Simulation summary

Within PET-OMat-S (machine-learned potential), CoNi2Si6 in I4/mmm is found to have a volume of 13 Å^3/atom. Al6PAs5 in Pm (-3% biaxial strain in the (001) plane) was studied in GFN1-xTB (tight binding), where its volume equals 21 Å^3/atom. Within r2SCAN, Sc2AgSn in F-43m (remark: doubtful: it includes the strain energy of another functional's geometry) is found to have an E_form of 0.0 eV/atom. Within PBE, Al2PAs in R3m (at 2 GPa) is found to have a directionally averaged hole effective mass (harmonic mean) of 0.287 mₑ. ordered Ta0.25Nb0.75C in R-3m was studied in r2SCAN, where its E_form equals -0.7 eV/atom. ordered Hf0.75Ti0.25O2 in Cmmm (on the lattice of Hf3ZrO8) was studied in PBEsol (remark: without LO-TO splitting), where its ω_max(Γ) equals 668 1/cm. Within PBE, Co2Ni2CuPd in P3m1 (+2% uniaxial strain along [0001]) is found to have a volume of 12 Å^3/atom. hexagonal pentaniobium trisilicide (-3% biaxial strain in the (11-20) plane, other dimensions held) was studied in LDA (remark: doubtful: the average over energy may be far from the value at the Fermi level itself, and can even change the other way), where its density of electronic states g(E) within roughly 0.4 eV on either side of the Fermi level equals 0.661 states/eV per atom. Within PBE, HfZrV2Si4 in Pm is found to have a density of electronic states g(E) within roughly 0.2 eV on either side of the Fermi level of 0.669 states/eV per atom. ordered KCl0.75Br0.25 in R-3m was studied in PET-MAD-S 1.6 (machine-learned potential) (remark: without LO-TO splitting), where its ω_max(Γ) equals 195 1/cm. In experiments on Ag (Fm-3m), the volume is 16.87 Å³/atom (diffraction). Within optB88-vdW, elemental silver is found to have a volume of 18 Å^3/atom. Within PET-OMat-S (machine-learned potential), ordered WGe0.25Si1.75 in Pm is found to have a Hill-averaged shear modulus GH of 153.3 GPa and an E_VRH of 369.4 GPa. HfNbN2 in P-6m2 (+1.5% biaxial strain in the (0001) plane, other dimensions held) was studied in PBE, where its average distance from each atom to its closest neighbor equals 2.254 angstrom, its shortest Hf–neighbor distance in the first coordination shell equals 2.289 angstrom and its maximum first-shell bond length around hafnium equals 2.289 angstrom. SnZnS2 in P-6m2 was studied in WC, where its electron effective mass m* equals 0.86 mₑ. WTiSi2 in Pm (+1.6% uniaxial strain along [100]) was studied in PET-MAD-S 1.6 (machine-learned potential) (remark: doubtful: it relaxed to a cell whose proportions differ from the given one's by over 8%), where its strain-induced change in total energy equals 3.467 meV atom⁻¹ and its applied uniaxial stress (σ > 0 for tension) equals 4.715 GPa. RuCoNiAl6 in P3m1 was studied in MACE-MPA-0 (machine-learned potential), where its volume equals 16 Å^3/atom. ordered Hf0.5Ti0.5OsAs in Amm2 (-1% biaxial strain in the (100) plane) was studied in LDA (remark: doubtful: the average over energy may be far from the value at the Fermi level itself, and can even change the other way), where its density of electronic states g(E) within roughly 0.4 eV on either side of the Fermi level equals 0.548 states/eV per atom. Ti3VO8 in P2/m was studied in PBE, where its magnetic moment per atom equals 0.1 Bohr magnetons per atom. Within PBEsol, La2ZnHfO6 in Fm-3m is found to have an a-axis length of 8.020 angstrom, a density of 7.953 g/cm^3 and an average distance from each atom to its closest neighbor of 2.168 angstrom. Within PBE+U, Mn3SnO8 in P6_3mc is found to have an E_form of -1.8 eV/atom. Within r2SCAN+rVV10, InB2N3 in P6_3/mmc is found to have a density of electronic states g(E) within roughly 0.4 eV on either side of the Fermi level of 0.388 states/eV per atom. Mo4IrPt2Ag in Pmm2 was studied in MACE-MPA-0 (machine-learned potential), where its compression modulus equals 270 GPa. Within SevenNet-0 (machine-learned potential), ordered Hg0.5Zn0.5F2 in I4_1/amd is found to have an E_form of -1.7 eV/atom. BaTeF6 in Fdd2 (+2% uniaxial strain along [010], other dimensions held) was studied in r2SCAN, where its strain-induced change in total energy equals 0.738 meV atom⁻¹ and its applied uniaxial stress (σ > 0 for tension) equals 1.417 GPa. ordered W0.5Mo0.5N in P3m1 (+2% biaxial strain in the (0001) plane) was studied in SevenNet-0 (machine-learned potential), where its strain-induced change in total energy equals 14.80 meV atom⁻¹ and its average of the two in-plane principal stresses (tension taken as positive) equals 10.69 GPa. ordered InOCl0.5Br0.5 in Pmm2 was studied in r2SCAN+rVV10, where its electron effective mass m* equals 0.30 mₑ. Within GW (G0W0 from PBE), HfZr2TiO8 in P2 is found to have a calculated direct band gap of 4.721 eV. Within Stillinger-Weber (force field), ordered Cd0.2Zn0.8S in I-4m2 is found to have a volume of 21 Å^3/atom. Within PBEsol, Cd3SeTe2 in P-3m1 (at 4.5 GPa) is found to have a calculated energy band gap of 0.0 eV. TaNb2P3 in Cmmm was studied in PBEsol, where its density of electronic states g(E) within roughly 0.4 eV on either side of the Fermi level equals 0.577 states/eV per atom. SrPbRu2O6 in Imm2 was studied in PBE, where its a-axis length equals 5.590 angstrom, its cell parameter along the b axis equals 7.897 angstrom, its lattice parameter c equals 5.680 angstrom, its density equals 7.854 g/cm^3 and its average distance from each atom to its closest neighbor equals 2.110 angstrom. Measurements on unstrained MgO (Fm-3m) find a refractive index of 1.736 (visible spectrum). Measurements on unstrained MgO (NaCl type, Fm-3m) find an electronic permittivity of 3. Within PBE, magnesia (-1.6% biaxial strain in the (111) plane) is found to have a lowest zone-centre optic mode frequency (negative when imaginary) of 396.3 1/cm, an average electronic part of the relative permittivity of 3.131, a direction-averaged n(0) of 1.769 and a ne − no of 0.010.